[HSE06 hybrid DFT] O2PdRh delafossite: calculated VBM–CBM gap = 0.00 eV; vs experimental value: band gap 0 eV (metallic, no gap)
[r2SCAN meta-GGA] Au3Sr2Zn2 (Cmcm): net magnetic moment μ = 0.00 μB per atom
[HSE06 hybrid DFT] Ag2HgGeSe2S2 (C2): mean atomic volume = 24.9 Å^3/atom
[Boltzmann equation in r2SCAN+U] spinel CoGa2O4 (remark: without scattering by spins): ratio of maximum to minimum directional lattice thermal conductivity at 300 K from the Boltzmann transport equation with r2SCAN+U = 1.00, smallest principal value of the lattice thermal conductivity tensor at 300 K from the Boltzmann transport equation with r²SCAN+U = 24.15 W/mK, isotropically averaged lattice contribution to the thermal conductivity at 300 K (DFT+U, r2SCAN functional) = 24.15 W/mK; vs experimental value: thermal conductivity 13.4 W/(m K) (spinel, single crystal, 298 K)
[strained cells' stresses (r2SCAN)] InGaN2 (I-42d): longitudinal elastic stiffness given to AMSET = 271 GPa
[r2SCAN+U, by a search for non-collinear orders] spinel GeNi2O4: total magnetization from a noncollinear calculation = 0.00 μB per formula unit
[r2SCAN+U] HfWO4 (I41/amd): ΔH_f = -2.90 eV atom⁻¹
[HSE06+D3] AgPbI3 (Cmc21): net magnetic moment μ = 0.00 μB per atom
[PBEsol, with independent particles] CFe2Si2Y2 (C2/m), gap: HSE06, wavelength: 248, period: 100, width: 30, height: 150: Re(ñ) of the film at 248 nm = 2.26, film k at 248 nm = 2.09
[r2SCAN meta-GGA] CoSi2Y (Cmcm): rms Fermi velocity = 5.49 10⁵ m/s, ω_p,a = 4.94 eV, plasma frequency ω_p along b = 2.76 eV, ħω_p,c = 5.73 eV
[ensemble Monte Carlo (on r2SCAN's valleys corrected by HSE06)] chalcopyrite CuGaS2 (I-42d): drop in electron drift velocity from its peak to its value at twice the peak field = 30 %, maximum of the electron velocity–field curve = 1.745 10⁷ cm/s, field E at which electron v_d reaches 90% of v_max = 27 kV/cm, Monte Carlo electron mobility along the field = 1000 cm²/Vs, field E_peak of maximum electron drift velocity = 38 kV/cm, average carrier energy for electrons under a 100 kV/cm applied field = 0.635 eV
[r2SCAN+rVV10] AuPb3(112) (I-42m): surface energy per unit area = 0.59 J/m^2